Computed values

Within PET-OMAD-S (machine-learned potential), Ti5AlC2 (space group P-6m2) is found to have a K0 of 127 GPa. Sc2Co3Fe (space group P63/mmc) was studied in DFT-r2SCAN (remark: doubtful), where its formation enthalpy equals -0.30 eV/atom. Ti5Ni3 (space group Im-3m) was studied in DFT-PBEsol, where its density of states within about 0.2 eV of the Fermi energy equals 1.614 states/eV per atom, its VRH shear modulus G equals 26.80 GPa, its VRH Young's modulus equals 75.98 GPa, its elastic stiffness c11 equals 201.3 GPa, its elastic stiffness c12 equals 129.6 GPa and its elastic stiffness c44 equals 22.03 GPa. MgBe3Se4 (space group P-43m) (+1.5% biaxial strain in the (001) plane) was studied in DFT-HSE06, where its crystal density equals 3.911 g/cm^3, its mean nearest-neighbor separation equals 2.306 Å, its shortest Be nearest-neighbour distance equals 2.277 Å, its longest Be–neighbour distance in the first coordination sphere equals 2.286 Å and its relative change in the (001) interplanar spacing equals -1.478 %. Within r2SCAN+SOC, SrVFeP2 (space group I-4m2) (remark: doubtful) is found to have a density of states within about 0.2 eV of the Fermi energy of 0.611 states/eV per atom, a largest local spin magnetic moment μ_spin of 2.434 μ_B and a largest magnitude of the atomic orbital moment μL of 0.049 μ_B. Ta2Ge (space group I4/mmm) was studied in PET-OMat-S (machine-learned potential), where its elastic stiffness c44 equals 85.83 GPa, its ν (Hill average) equals 0.292, its polycrystalline longitudinal elastic wave velocity vl equals 4.649 km/s, its vt (polycrystal) equals 2.520 km/s and its θD^el equals 323.6 K. Within rVV10, MgTa2S4 (space group Imm2) (remark: doubtful: the gap is so narrow that the bands may be crossed or inverted) is found to have a computed bandgap energy of 0.08 eV. Within rev-vdW-DF2, OsBi6O12 (space group R-3) is found to have a density of states within about 0.4 eV of the Fermi energy of 0.327 states/eV per atom. Within DFT-HSE06, Pb2SeS3 (space group Fmm2) is found to have a computed bandgap energy of 0.46 eV. Within DFT-HSE06, Eu2H3Cl (space group P-3m1) (+2.4% (0001) biaxial strain) is found to have a computed bandgap energy of 1.41 eV. La4IrO7 (space group C2/m) was studied in vdW-DF-C09, where its density of states within about 0.4 eV of the Fermi energy equals 0.257 states/eV per atom. C10H22MgN4O16P4 (space group P-1) (under 4 GPa) was studied in rVV10, where its volume equals 8.3 Å³/atom. Experiment gives C10H22MgN4O16P4 (P-1) at ambient pressure a volume of 9.42 Å³/atom (294 K, diffraction). Within DFT-PBEsol, TaNb (space group P4/nmm) is found to have a density of states within about 0.4 eV of the Fermi energy of 1.348 states/eV per atom and a ΔE relative to the Fd-3m configuration of -8.059 meV atom⁻¹. Hf3VS8 (space group R-3m) was studied in rev-vdW-DF2, where its volume equals 21.4 Å³/atom. Ta2Ir (space group I4/mmm) (-1% axial strain in the [001] direction) was studied in MN12-L, where its density of states within about 0.2 eV of the Fermi energy equals 0.971 states/eV per atom and its mean Fermi speed equals 3.567 10⁵ m/s. Cd2NiO3 (space group P-3m1) was studied in DFT-PBEsol, where its net magnetization equals 0.33 μ_B/atom. NiCo3 (space group P4/mmm) was studied in vdW-DF2, where its density of states within about 0.2 eV of the Fermi energy equals 1.403 states/eV per atom, its spin polarization near the Fermi level equals -79.32 % and its largest local spin magnetic moment μ_spin equals 1.752 μ_B. manganese sulfide (space group Fm-3m) was studied in DFT-r2SCAN (remark: not the ground state), where its net magnetization equals 2.49 μ_B/atom. CrAs2S4 (space group P-1) was studied in DFT-r2SCAN (remark: doubtful: the gap is so narrow that the bands may be crossed or inverted), where its computed bandgap energy equals 0.13 eV. Within DFT-r2SCAN, Mn3N (space group P6322) (+1.6% (10-10) biaxial strain) is found to have a lattice constant c of 4.593 Å, a crystal density of 6.282 g/cm^3, a mean nearest-neighbor separation of 1.970 Å, a shortest N nearest-neighbour distance of 1.969 Å, a longest N–neighbour distance in the first coordination sphere of 1.986 Å and a relative change in the (10-10) interplanar spacing of -0.821 %. Within DFT-PBEsol, YbPt (space group Pm-3m) (+2.4% (111) biaxial strain) is found to have a density of states within about 0.2 eV of the Fermi energy of 0.250 states/eV per atom, a mean Fermi speed of 3.005 10⁵ m/s, an energy relative to the unstrained structure of 11.92 meV atom⁻¹ and an average of the two in-plane principal stresses (tension taken as positive) of 4.079 GPa. Within DFT-r2SCAN, Sr2TeSeV4O16 (space group C2/m) (+1.5% axial strain along [100] at fixed cross-section) (remark: doubtful) is found to have a harmonic average of the effective mass of holes over crystal directions of 2.766 m_0. Within DFT-HSE06, NaUS4 (space group R-3m) is found to have a volume of 23.1 Å³/atom. VAu2 (space group Cmcm) was studied in DFT-PBEsol, where its unit cell dimension b equals 4.794 Å, its lattice constant c equals 4.794 Å, its crystal density equals 15.15 g/cm^3 and its mean nearest-neighbor separation equals 2.764 Å. In experiments on it, a = 8.482, b = 4.81, c = 4.684 Å (diffraction, on the paper's own axes). Cu4Ge2Se3S3 (space group Pmm2) (Pmm2 order with 50% unlike pairs) was studied in DFT-PBEsol, where its density of states within about 0.4 eV of the Fermi energy equals 0.346 states/eV per atom and its energy difference ΔE with respect to the Pmm2 arrangement having 56% dissimilar-atom pairs equals 58.10 meV atom⁻¹. Within N12, BeZn3S3Se (space group Cm) is found to have a formation enthalpy of -0.73 eV/atom. C7H6N4O (space group P-1) was studied in DFT (LDA) (remark: doubtful: it includes the strain energy of another functional's geometry), where its formation enthalpy equals -0.01 eV/atom. Within PBEsol+SOC, TiCoGe (space group P-62m) (under 10 GPa) is found to have a density of states within about 0.2 eV of the Fermi energy of 0.829 states/eV per atom and a largest magnitude of the atomic orbital moment μL of 0.011 μ_B. Within rVV10, C23H11F5O2S2 (space group P-1) is found to have a unit-cell parameter a of 8.141 Å, a unit cell dimension b of 9.826 Å, a lattice constant c of 12.37 Å, a crystal density of 1.756 g/cm^3 and a mean nearest-neighbor separation of 1.263 Å. Measurements on it find a = 8.326, b = 9.951, c = 12.787 Å (293 K, X-ray diffraction, on the paper's own axes). Within DFT-PBEsol, ZrGaZn2 (space group I4/mmm) is found to have a computed bandgap energy of 0.00 eV. Within AM05, TaCu (space group P4/mmm) is found to have a spectral reflectance at 589 nm of 50.89 %, a refractive index at 589 nm of 2.662, an extinction coefficient k at 589 nm of 2.876, a refractive index at 193 nm of 1.684 and an extinction coefficient k at 193 nm of 2.166. Within DFT-HSE06, Fr2NaLiSe2 (space group P-4m2) (using the Fr2NaLiTe2 cell parameters) is found to have a computed bandgap energy of 2.19 eV.